* ordered In0.5Ga0.5AlS3 (R3): SCAN computed smallest direct gap 2.368 eV
* Sr2NbGaO6 (Fm-3m): LDA (VWN) computed smallest direct gap 3.276 eV [expt.: Sr2NbGaO6 (I4/m): band gap 3.8 eV (powder, diffuse reflectance)]
* Sc2Sn2S5, sheet: HSE06 computed smallest direct gap 1.291 eV
* CdPbS4Sn2 (C2/m), -2.25% (100) biaxial strain: GLLB-SC computed smallest direct gap 0.989 eV